Computed values

Compound  Space group  experimental value  Method  Result
elemental ruthenium  P6₃/mmc  Ru (hcp, P63/mmc): linear thermal expansion coefficient 6.4 10⁻⁶/K  r2SCAN  average linear thermal expansivity at T = 300 K 8.1 ×10⁻⁶ K⁻¹; mean coefficient of linear thermal expansion from 300 to 1000 K 8.6 ×10⁻⁶ K⁻¹; mean linear CTE at 300 K (full QHA) 8.7 ×10⁻⁶ K⁻¹; electronic component αe of the coefficient of thermal expansion 0.1 ×10⁻⁶ K⁻¹; Gruneisen constant at 300 K 2.71; isochoric temperature derivative of pressure at 300 K 8.0 MPa/K
CaSc2O4  Pnma  -  r2SCAN  average linear thermal expansivity at T = 300 K 10.1 ×10⁻⁶ K⁻¹; mean coefficient of linear thermal expansion from 300 to 1000 K 11.5 ×10⁻⁶ K⁻¹; mean linear CTE at 300 K (full QHA) 10.5 ×10⁻⁶ K⁻¹; Gruneisen constant at 300 K 1.67; isochoric temperature derivative of pressure at 300 K 4.6 MPa/K; relative volume increase due to zero-point motion 0.82 % of volume
Al₂Sc₆O  Fm3̄m  -  r2SCAN  average linear thermal expansivity at T = 300 K 11.0 ×10⁻⁶ K⁻¹; mean coefficient of linear thermal expansion from 300 to 1000 K 12.0 ×10⁻⁶ K⁻¹; mean linear CTE at 300 K (full QHA) 11.5 ×10⁻⁶ K⁻¹; electronic component αe of the coefficient of thermal expansion 0.1 ×10⁻⁶ K⁻¹; Gruneisen constant at 300 K 1.35; isochoric temperature derivative of pressure at 300 K 2.7 MPa/K
Sn₃Ba₄O₁₀  I4/mmm  -  r2SCAN  average linear thermal expansivity at T = 300 K 9.4 ×10⁻⁶ K⁻¹; mean coefficient of linear thermal expansion from 300 to 1000 K 10.6 ×10⁻⁶ K⁻¹; mean linear CTE at 300 K (full QHA) 9.9 ×10⁻⁶ K⁻¹; Gruneisen constant at 300 K 1.59; isochoric temperature derivative of pressure at 300 K 3.7 MPa/K; relative volume increase due to zero-point motion 0.66 % of volume
Al₈SbAs₇  F4̄3m  -  r2SCAN  average linear thermal expansivity at T = 300 K 4.7 ×10⁻⁶ K⁻¹; mean coefficient of linear thermal expansion from 300 to 1000 K 5.5 ×10⁻⁶ K⁻¹; mean linear CTE at 300 K (full QHA) 4.8 ×10⁻⁶ K⁻¹; Gruneisen constant at 300 K 0.65; isochoric temperature derivative of pressure at 300 K 1.0 MPa/K; relative volume increase due to zero-point motion 0.43 % of volume
GaY₃O₆  Cmc2₁  linear thermal expansion coefficient 10.7 10⁻⁶/K (polycrystal, 69.98% dense, 295 to 1273 K, dilatometry)  r2SCAN  average linear thermal expansivity at T = 300 K 8.1 ×10⁻⁶ K⁻¹; mean coefficient of linear thermal expansion from 300 to 1000 K 9.4 ×10⁻⁶ K⁻¹; mean linear CTE at 300 K (full QHA) 8.4 ×10⁻⁶ K⁻¹; Gruneisen constant at 300 K 1.45; isochoric temperature derivative of pressure at 300 K 3.6 MPa/K; relative volume increase due to zero-point motion 0.67 % of volume
Ni₃Mo  Pmmn  -  r2SCAN  average linear thermal expansivity at T = 300 K 8.8 ×10⁻⁶ K⁻¹; mean coefficient of linear thermal expansion from 300 to 1000 K 9.4 ×10⁻⁶ K⁻¹; mean linear CTE at 300 K (full QHA) 9.2 ×10⁻⁶ K⁻¹; electronic component αe of the coefficient of thermal expansion 0.1 ×10⁻⁶ K⁻¹; Gruneisen constant at 300 K 1.95; isochoric temperature derivative of pressure at 300 K 6.6 MPa/K
tetragonal yttrium oxide fluoride  P4/nmm  -  r2SCAN  average linear thermal expansivity at T = 300 K 13.0 ×10⁻⁶ K⁻¹; mean coefficient of linear thermal expansion from 300 to 1000 K 14.3 ×10⁻⁶ K⁻¹; mean linear CTE at 300 K (full QHA) 14.1 ×10⁻⁶ K⁻¹; Gruneisen constant at 300 K 2.01; isochoric temperature derivative of pressure at 300 K 5.2 MPa/K; relative volume increase due to zero-point motion 0.80 % of volume
anti-CdI2-type dititanium monoxide  -  -  r2SCAN  average linear thermal expansivity at T = 300 K 7.7 ×10⁻⁶ K⁻¹; mean coefficient of linear thermal expansion from 300 to 1000 K 9.0 ×10⁻⁶ K⁻¹; mean linear CTE at 300 K (full QHA) 8.0 ×10⁻⁶ K⁻¹; electronic component αe of the coefficient of thermal expansion 0.1 ×10⁻⁶ K⁻¹; Gruneisen constant at 300 K 1.57; isochoric temperature derivative of pressure at 300 K 4.5 MPa/K
D03 Co₃Fe  -  -  r2SCAN  average linear thermal expansivity at T = 300 K 8.7 ×10⁻⁶ K⁻¹; mean coefficient of linear thermal expansion from 300 to 1000 K 9.4 ×10⁻⁶ K⁻¹; mean linear CTE at 300 K (full QHA) 9.0 ×10⁻⁶ K⁻¹; electronic component αe of the coefficient of thermal expansion 0.1 ×10⁻⁶ K⁻¹; Gruneisen constant at 300 K 1.48; isochoric temperature derivative of pressure at 300 K 5.1 MPa/K
AgInS2  R-3m  volume 19.76 Å³/atom (diffraction); AgInS2 (chalcopyrite, I-42d): density 5 g/cm³ (low-temperature form)  r2SCAN  average linear thermal expansivity at T = 300 K 21.0 ×10⁻⁶ K⁻¹; Gruneisen constant at 300 K 2.38; isochoric temperature derivative of pressure at 300 K 4.7 MPa/K; relative volume increase due to zero-point motion 0.56 % of volume; V(300 K) 20.35 A^3/atom; mass density at 300 K 5.85 g/cm^3
chalcopyrite zinc tin diarsenide  I4̄2d  -  r2SCAN+rVV10  average linear thermal expansivity at T = 300 K 6.5 ×10⁻⁶ K⁻¹; mean coefficient of linear thermal expansion from 300 to 1000 K 6.9 ×10⁻⁶ K⁻¹; mean linear CTE at 300 K (full QHA) 6.7 ×10⁻⁶ K⁻¹; Gruneisen constant at 300 K 0.80; isochoric temperature derivative of pressure at 300 K 1.2 MPa/K; relative volume increase due to zero-point motion 0.35 % of volume
W₇Ta  Im3̄m  -  r2SCAN  average linear thermal expansivity at T = 300 K 4.4 ×10⁻⁶ K⁻¹; mean coefficient of linear thermal expansion from 300 to 1000 K 4.5 ×10⁻⁶ K⁻¹; mean linear CTE at 300 K (full QHA) 4.5 ×10⁻⁶ K⁻¹; Gruneisen constant at 300 K 1.63; isochoric temperature derivative of pressure at 300 K 4.0 MPa/K; relative volume increase due to zero-point motion 0.17 % of volume
hexagonal lanthanum oxysulphide  -  linear thermal expansion coefficient 6 10⁻⁶/K (hexagonal, single crystal, along c)  r2SCAN  average linear thermal expansivity at T = 300 K 9.4 ×10⁻⁶ K⁻¹; mean coefficient of linear thermal expansion from 300 to 1000 K 10.1 ×10⁻⁶ K⁻¹; mean linear CTE at 300 K (full QHA) 9.8 ×10⁻⁶ K⁻¹; Gruneisen constant at 300 K 1.57; isochoric temperature derivative of pressure at 300 K 2.9 MPa/K; relative volume increase due to zero-point motion 0.50 % of volume
ortho-II YBCO6.5  -  volume 13.92 Å³/atom (diffraction)  r2SCAN  average linear thermal expansivity at T = 300 K 14.3 ×10⁻⁶ K⁻¹; mean linear CTE at 300 K (full QHA) 16.1 ×10⁻⁶ K⁻¹; Gruneisen constant at 300 K 1.66; isochoric temperature derivative of pressure at 300 K 4.2 MPa/K; relative volume increase due to zero-point motion 0.71 % of volume; V(300 K) 14.14 A^3/atom
Nb₃B₂  P4/mbm  linear thermal expansion coefficient 13.8 10⁻⁶/K (300 to 1300 K)  r2SCAN  average linear thermal expansivity at T = 300 K 5.3 ×10⁻⁶ K⁻¹; mean coefficient of linear thermal expansion from 300 to 1000 K 6.3 ×10⁻⁶ K⁻¹; mean linear CTE at 300 K (full QHA) 5.4 ×10⁻⁶ K⁻¹; electronic component αe of the coefficient of thermal expansion 0.1 ×10⁻⁶ K⁻¹; Gruneisen constant at 300 K 1.47; isochoric temperature derivative of pressure at 300 K 3.8 MPa/K
LaFeSi  P4/nmm  -  r2SCAN  average linear thermal expansivity at T = 300 K 10.8 ×10⁻⁶ K⁻¹; mean coefficient of linear thermal expansion from 300 to 1000 K 11.5 ×10⁻⁶ K⁻¹; mean linear CTE at 300 K (full QHA) 11.4 ×10⁻⁶ K⁻¹; electronic component αe of the coefficient of thermal expansion 0.1 ×10⁻⁶ K⁻¹; Gruneisen constant at 300 K 1.02; isochoric temperature derivative of pressure at 300 K 1.9 MPa/K
kotoite-type manganese orthoborate  -  -  r2SCAN+U  average linear thermal expansivity at T = 300 K 8.9 ×10⁻⁶ K⁻¹; mean coefficient of linear thermal expansion from 300 to 1000 K 10.2 ×10⁻⁶ K⁻¹; mean linear CTE at 300 K (full QHA) 9.3 ×10⁻⁶ K⁻¹; Gruneisen constant at 300 K 1.28; isochoric temperature derivative of pressure at 300 K 3.4 MPa/K; relative volume increase due to zero-point motion 0.79 % of volume
Hf6Pt7Al16  Fm-3m  -  r2SCAN  average linear thermal expansivity at T = 300 K 8.9 ×10⁻⁶ K⁻¹; mean coefficient of linear thermal expansion from 300 to 1000 K 9.5 ×10⁻⁶ K⁻¹; mean linear CTE at 300 K (full QHA) 9.3 ×10⁻⁶ K⁻¹; Gruneisen constant at 300 K 1.79; isochoric temperature derivative of pressure at 300 K 4.2 MPa/K; relative volume increase due to zero-point motion 0.44 % of volume
luzonite Ga3AlAs4  P-43m  -  r2SCAN  average linear thermal expansivity at T = 300 K 6.0 ×10⁻⁶ K⁻¹; mean coefficient of linear thermal expansion from 300 to 1000 K 6.6 ×10⁻⁶ K⁻¹; mean linear CTE at 300 K (full QHA) 6.2 ×10⁻⁶ K⁻¹; Gruneisen constant at 300 K 0.78; isochoric temperature derivative of pressure at 300 K 1.3 MPa/K; relative volume increase due to zero-point motion 0.39 % of volume
half-Heusler NiYSb  -  -  r2SCAN  average linear thermal expansivity at T = 300 K 11.1 ×10⁻⁶ K⁻¹; mean coefficient of linear thermal expansion from 300 to 1000 K 11.5 ×10⁻⁶ K⁻¹; mean linear CTE at 300 K (full QHA) 11.8 ×10⁻⁶ K⁻¹; Gruneisen constant at 300 K 1.73; isochoric temperature derivative of pressure at 300 K 3.2 MPa/K; relative volume increase due to zero-point motion 0.39 % of volume
Zr3O  R32  -  r2SCAN  average linear thermal expansivity at T = 300 K 7.1 ×10⁻⁶ K⁻¹; mean coefficient of linear thermal expansion from 300 to 1000 K 8.0 ×10⁻⁶ K⁻¹; mean linear CTE at 300 K (full QHA) 7.3 ×10⁻⁶ K⁻¹; electronic component αe of the coefficient of thermal expansion 0.1 ×10⁻⁶ K⁻¹; Gruneisen constant at 300 K 1.42; isochoric temperature derivative of pressure at 300 K 2.9 MPa/K
In₃Y₉N₂  P3̄m1  -  r2SCAN  average linear thermal expansivity at T = 300 K 11.6 ×10⁻⁶ K⁻¹; mean coefficient of linear thermal expansion from 300 to 1000 K 12.2 ×10⁻⁶ K⁻¹; mean linear CTE at 300 K (full QHA) 12.2 ×10⁻⁶ K⁻¹; Gruneisen constant at 300 K 1.50; isochoric temperature derivative of pressure at 300 K 2.4 MPa/K; relative volume increase due to zero-point motion 0.44 % of volume
NiAs-type titanium monoantimonide  -  -  r2SCAN  average linear thermal expansivity at T = 300 K 9.0 ×10⁻⁶ K⁻¹; mean coefficient of linear thermal expansion from 300 to 1000 K 9.6 ×10⁻⁶ K⁻¹; mean linear CTE at 300 K (full QHA) 9.4 ×10⁻⁶ K⁻¹; electronic component αe of the coefficient of thermal expansion 0.1 ×10⁻⁶ K⁻¹; Gruneisen constant at 300 K 1.36; isochoric temperature derivative of pressure at 300 K 2.5 MPa/K